Calculated properties

[r²SCAN] NiZr3O (No. 63): cell volume per atom = 16 A^3/atom
[BEEF-vdW] B20 SnRh: cell volume per atom = 18 A^3/atom; vs observed: volume = 16.92 Å³/atom (diffraction)